Sr2OS (R-3m)
functional: MACE-MPA-0 (machine-learned potential)
formation energy per atom: -2.41 eV atom⁻¹

NbZr2C (Cmcm)
functional: GGA-PBEsol
maximum distance from C to its first-shell neighbors: 2.610 Å

RhCu (No. 221)
functional: HSE12
incompressibility: 195 GPa

AuSI (No. 2)
functional: DSH
computed energy gap: 0.93 eV

AsSeCl (No. 160)
functional: r2SCAN+D3(BJ)
computed Eg^dir: 1.422 eV

Na2LaYTe4 (No. 10)
functional: r²SCAN
average electronic part of the relative permittivity: 6.382
mean long-wavelength refractive index: 2.526

RuPSe (No. 14), +2.25% biaxial strain in the (001) plane
functional: HSE
V/N: 16.6 Å3/atom

strontium scandate (No. 12)
functional: vdW-DF-C09
V/N: 13.9 Å3/atom

MgCd2S2Se (No. 1)
functional: GGA-PBEsol
remark: doubtful: it relaxed to a cell whose proportions differ from the given one's by over 8%
lowest q = 0 optical phonon frequency ν_opt (minus sign if imaginary): 50.24 cm⁻¹

NiHfN2 (No. 141)
functional: PET-OMat-S (machine-learned potential)
remark: not the ground state
lowest q = 0 optical phonon frequency ν_opt (minus sign if imaginary): 101.7 cm⁻¹

LiAgCdSiSe3Te (No. 1)
functional: HSE
computed energy gap: 1.81 eV

LaPtZnAl2 (No. 107)
functional: WC
computed energy gap: 0.00 eV

PbZn3TeSSe2 (No. 8)
functional: WC
remark: doubtful: it includes the strain energy of another functional's geometry
PbZn3S2Se2–PbZn3Te2Se2 mixing energy (Cmm2 endmembers as reference): -10.60 meV/atom

Ca2OsO6 (No. 147)
functional: GGA-PBEsol
C44: 8.19 GPa
Poisson's ratio νH in the Hill approximation: 0.363

TiTaMo6 (No. 38)
functional: AM05
V/N: 15.5 Å3/atom

ordered Sn0.5Si0.125Ge0.375 (No. 8), +1% uniaxial strain along [001], other dimensions held
functional: GFN1-xTB (tight binding)
remark: without LO-TO splitting
highest phonon wavenumber at q = 0 (without LO–TO splitting): 367 cm⁻¹

LiHfIrGe (No. 216)
functional: LDA
static dielectric constant: 26.3

ZrWS4 (No. 8)
functional: r2SCAN+D3(BJ)-ATM
V/N: 20.0 Å3/atom

AgInAl3 (No. 107)
functional: HSE
remark: doubtful
electronic density of states near the Fermi level (within about 0.4 eV): 0.239 states/eV per atom

ordered Al0.75In0.25As (No. 215)
functional: r²SCAN
V/N: 24.1 Å3/atom

ordered Cd0.2Zn0.8Te (No. 160)
functional: vdW-DF-cx
V/N: 29.5 Å3/atom

Ti2W (No. 139)
functional: PET-OMAD-S (machine-learned potential)
formation energy per atom: 0.04 eV atom⁻¹

SnGe3Si8 (No. 156)
functional: GFN1-xTB (tight binding)
remark: without LO-TO splitting
highest phonon wavenumber at q = 0 (without LO–TO splitting): 451 cm⁻¹

NbBSe (R-3m), +1.5% uniaxial strain along [1-100]
functional: r2SCAN+D3(BJ)
electronic density of states near the Fermi level (within about 0.2 eV): 0.201 states/eV per atom
E(ε) − E(0): 2.781 meV/atom
tension-positive uniaxial stress: 3.858 GPa

W3Ta (No. 40)
functional: r²SCAN
bulk resistivity at room temperature: 34.1 μΩ·cm

FePt5 (Cmmm)
functional: HISS
remark: without LO-TO splitting
highest phonon wavenumber at q = 0 (without LO–TO splitting): 213 cm⁻¹

2H-tantalum diselenide (No. 194), +1.12% shear strain between [1-100] and [0001]
functional: r2SCAN+D3(BJ)-ATM
electronic density of states near the Fermi level (within about 0.2 eV): 0.783 states/eV per atom
E(ε) − E(0): 0.072 meV/atom
τ_shear: 0.091 GPa

ScCuS2 (R-3m)
functional: PET-OMAD-S (machine-learned potential)
V/N: 21.1 Å3/atom
expt.: ScCuS2 (P3m1): volume = 18.40 Å³/atom (diffraction)

AlB2-type yttrium disilicide, +0.8% uniaxial strain along [0001]
functional: SOGGA
remark: without LO-TO splitting
highest phonon wavenumber at q = 0 (without LO–TO splitting): 432 cm⁻¹

Mn2Ge (No. 194), +1.5% shear strain between [0001] and [11-20]
functional: GGA-PBEsol
remark: without LO-TO splitting
highest phonon wavenumber at q = 0 (without LO–TO splitting): 306 cm⁻¹

MgYPdGa (No. 216)
functional: BEEF-vdW
lowest q = 0 optical phonon frequency ν_opt (minus sign if imaginary): 84.11 cm⁻¹

ordered ZnSe0.8Te0.2 (No. 119), +1% biaxial strain in the (100) plane
functional: GGA-PBEsol
lowest q = 0 optical phonon frequency ν_opt (minus sign if imaginary): 46.05 cm⁻¹